DFT results

Q: What does r²SCAN give for Ge$_{24}$NiSc$_4$V$_{23}$ (space group C2)?
A: The largest atomic moment is 0.65 μB, the magnetisation is 0.00 T and the size of the spin polarisation at Fermi level is 4 %.

Q: What does r²SCAN+rVV10 give for CrPSe3 (space group C2/m) (remark: the magnetic order is undecided)?
A: The largest atomic moment is 2.87 μB and the magnetisation is 0.32 T.
As measured, it has an ordered moment of 3.2 μB (for Cr, 25 K, neutron powder diffraction).

Q: What does HSE06 give for FeLuO$_4$Zn (space group P2$_1$/m)?
A: The largest atomic moment is 3.86 μB, the magnetisation is 0.00 T and the lead of parallel spins over the best other order is -85 meV per magnetic atom.

Task: estimate the HSE06 result for CrF$_{48}$Ir$_7$Mg$_8$ (space group R$\bar{3}$) (remark: the magnetic order is undecided).
Answer: largest atomic moment 1.63 μB, magnetisation 0.07 T and lead of parallel spins over the best other order 0.0 meV per magnetic atom

Q: What does r²SCAN+U give for As$_2$CoMgO$_7$ (space group P1)?
A: The largest atomic moment is 2.60 μB, the magnetisation is 0.00 T and the lead of parallel spins over the best other order is -1 meV per magnetic atom.

Task: estimate the r²SCAN result for Co$_2$PbZr$_2$ (space group P4/mbm).
Answer: largest atomic moment 1.48 μB, magnetisation 0.00 T, size of the spin polarisation at Fermi level 0.00 % and lead of parallel spins over the best other order -65 meV per magnetic atom

Task: estimate the r²SCAN result for MgIrO4 (space group Cmmm).
Answer: largest atomic moment 0.36 μB, magnetisation 0.18 T, size of the spin polarisation at Fermi level 100 % and lead of parallel spins over the best other order 14 meV per magnetic atom

Q: What does r²SCAN give for La4WSi5O18 (space group Pm)?
A: The largest atomic moment is 0.75 μB and the magnetisation is 0.06 T.